We ran PET-OMat-S (machine-learned potential) on an I substitutional on Te (ITe) (site 1 of 2) in trigonal Cd6 S3 Se1 Te2 (P3m1, No. 156) (1 out of 6) and found that its substitutional energy is 0.0 eV.
We ran LDA on a P substitutional on Te (PTe) (site 3 of 9) in triclinic Bi2 Sb4 Te9 (P1, No. 1) (1 out of 18) (remark: doubtful: it includes the strain energy of another functional's geometry) and found that its substitutional energy is 1.0 eV.
We ran r²SCAN on a (010)-oriented surface of monoclinic C1 N1 Nb4 (P2$_{1}$/m, No. 11) (9.3 Å slab) and found that its mean distance to the closest neighbouring atom is 2.114 angstrom, its distance between the top and bottom atomic planes of the slab is 7.683 angstrom and its minimum interatomic distance is 2.029 angstrom.
When a substitutional Pd dopant (PdAu) in fcc gold (1 out of 27) is calculated with SevenNet-l3i5 (machine-learned potential), the substitutional energy is -0.3 eV.
We ran PET-OMat-S (machine-learned potential) on a (100)-oriented surface of orthorhombic Pd1 Pt1 Sn8 (C222, No. 21) (6.5 Å slab) and found that its specific surface energy is 0.4 J m-2.
When a (100)-oriented surface of tetragonal Li$_{2}$CaSiO$_{4}$ (lithium calcium orthosilicate) (I$\bar{4}$2m, No. 121) (12.6 Å slab) is calculated with GGA-PBEsol, the ionization potential (IP) is 6.9 eV.
We ran r²SCAN on a (001)-oriented surface of zabuyelite (dilithium carbonate) (5.6 Å slab) (remark: doubtful: it includes the strain energy of another functional's geometry) and found that its specific surface energy is 0.3 J m-2.
We ran GGA-PBEsol on rhombohedral Co3 Ru1 Si4 (R3, No. 146) and found that its largest single-site spin moment (m$_{max}$) is 0.254 μ_B.
When Ga2AlPAs2 (Pm) is calculated with GGA-PBEsol, the unit cell dimension a is 6.851 angstrom, the cell length b is 3.958 angstrom, the lattice constant c is 9.683 angstrom, the mass density is 4.393 g/cm^3, the mean distance to the closest neighbouring atom is 2.400 angstrom and the ∠(a, c) of the conventional cell is 90.02 deg.
We ran GGA-PBEsol on a P substitutional on S (PS) in cubic CoS$_{2}$ (cobalt disulphide) (Pa$\bar{3}$, No. 205) (1 out of 16) and found that its mean density of states in a window of roughly ±0.4 eV centred on E$_{F}$ is 0.579 states/eV per atom, its spin polarisation near the Fermi level is 20.09 %, its total magnetization of the cell is 5.263 μ_B and its largest single-site spin moment (m$_{max}$) is 0.713 μ_B.
When a (010)-oriented surface of monoclinic Al1 As1 In1 P1 (Cc, No. 9) (4.1 Å slab) is calculated with RPBE, the electron affinity (EA) is 3.4 eV.
When Pt4SiGe3 (Pm) is calculated with GGA-PBEsol, the mass density is 13.43 g/cm^3, the mean distance to the closest neighbouring atom is 2.464 angstrom, the unit cell dimension a is 5.710 angstrom, the cell length b is 3.680 angstrom, the lattice constant c is 6.038 angstrom and the ∠(a, c) of the conventional cell is 90.20 deg.
When a (101)-oriented surface of tetragonal magnesium difluoride (10.3 Å slab) is calculated with LAK, the electron affinity (EA) is 2.0 eV.
When a (10$\bar{1}$0)-oriented surface of wurtzite boron nitride (13.2 Å slab) is calculated with HSE06@PBE, the calculated band gap is 5.3 eV. In the lab, bulk BN (phase not stated) shows a band gap of 6.4 eV (300 K, indirect).
When a (11$\bar{2}$0)-oriented surface of α-sodium metaaluminate (R$\bar{3}$m, No. 166) (4.3 Å slab) is calculated with optB86b-vdW (remark: doubtful: it includes the strain energy of another functional's geometry), the specific surface energy is 1.8 J m-2.
When a (010)-oriented surface of monoclinic Al2 As5 Ga2 In1 (Cm, No. 8) (8.2 Å slab) is calculated with LDA, the calculated band gap is 1.1 eV.
We ran r²SCAN on a (001)-oriented surface of orthorhombic Co2 Cu2 Ni1 (Immm, No. 71) (12.4 Å slab) and found that its mean density of states in a window of roughly ±0.2 eV centred on E$_{F}$ is 0.878 states/eV per atom, its spin polarisation near the Fermi level is -62.36 % and its largest single-site spin moment (m$_{max}$) is 2.046 μ_B.
We ran mBJ on Cl substituting for Se in Pb2SSe (R-3m) (1 in 7) and found that its calculated largest E$_{g}$ near the Fermi energy is 1.207 eV and its calculated gap between the highest occupied and lowest unoccupied levels is 0.000 eV. In experiments on undoped PbS0.5Se0.5 (alloy, Fm-3m), the band gap is 0.33 eV (300 K).
We ran PET-OMAD-S+D3(BJ) (machine-learned potential) on ScBiSb2Te6 (Cm) and found that its shear modulus (VRH average) is 24.16 GPa, its VRH Young's modulus is 61.36 GPa and its ν$_{VRH}$ is 0.270.
We ran PBE+D3 on monoclinic InP$_{3}$O$_{9}$ (indium metaphosphate) (Cc, No. 9) (remark: doubtful: it includes the strain energy of another functional's geometry) and found that its ΔE$_{f}$ is -2.0 eV/atom.
We ran optB88-vdW on a (11$\bar{2}$0)-oriented surface of ilmenite-type magnesium metasilicate (4.7 Å slab) (remark: doubtful: it includes the strain energy of another functional's geometry) and found that its specific surface energy is 1.5 J m-2.
We ran GGA-PBEsol on a two-dimensional (2D) nanosheet of In6 S5 Te1 and found that its ΔE$_{f}$ is -0.5 eV/atom.
We ran HSE06@PBE on a (001)-oriented surface of alpha-cristobalite silicon dioxide (12.0 Å slab) and found that its ionization potential (IP) is 9.3 eV. As measured, SiO2 (amorphous) has an ionisation energy of 9.4 eV.
When rhombohedral Au1 Pd1 (R$\bar{3}$m, No. 166) is calculated with LDA, the average band velocity magnitude at E$_{F}$ is 5.076 10⁵ m/s.
We ran GGA-PBE on a (101)-oriented surface of tetragonal Bi$_{2}$O$_{2}$Se (bismuth oxyselenide) (I4/mmm, No. 139) (7.5 Å slab) and found that its ionization potential (IP) is 4.7 eV. In the lab, Bi2O2Se (I4/mmm) shows an ionisation energy of 5.1 eV (n-type, valence band level).
When the (11-20) surface of Li4Ag2PbBi (R3m) (7.1 Å film) is calculated with PBE+D3(BJ), the WF is 4.0 eV.
When monoclinic Al1 Ga2 Li2 Sn1 (Cm, No. 8) is calculated with GGA-PBE, the mean density of states in a window of roughly ±0.4 eV centred on E$_{F}$ is 0.288 states/eV per atom.
When a (100) slab of Cu1 Ni1 (t$_{film}$ ≈ 8 Å, surface ∥ parent {111}_cubic, outermost Cu → Ag) is calculated with GGA-PBEsol, the mean distance to the closest neighbouring atom is 2.424 angstrom, the thickness t measured between outermost atomic centres is 7.488 angstrom and the substituent–host NN distance in the slab is 2.661 angstrom.
When a two-dimensional (2D) nanosheet of orthorhombic Cr1 H2 O2 (Cmc2$_{1}$, No. 36) (2L) is calculated with r2SCAN+rVV10 (remark: not the ground state; doubtful), the hole conductivity effective mass (directional harmonic mean) is 1.878 mₑ.
When a (110)-oriented surface of chalcopyrite copper aluminum sulfide (I$\bar{4}$2d, No. 122) (7.4 Å slab) is calculated with r²SCAN, the ionization potential (IP) is 5.6 eV.
We ran r²SCAN on rhombohedral Cd1 Li1 (R$\bar{3}$m, No. 166) and found that its mean density of states in a window of roughly ±0.4 eV centred on E$_{F}$ is 0.330 states/eV per atom.
We ran HSE on a C substitutional on N (CN) (site 4 of 4) in monoclinic Ge1 N4 Si2 (Cc, No. 9) (1 out of 16) and found that its calculated gap between the highest occupied and lowest unoccupied levels is 2.390 eV, its total magnetization of the cell is 1 μ_B and its largest single-site spin moment (m$_{max}$) is 0.377 μ_B.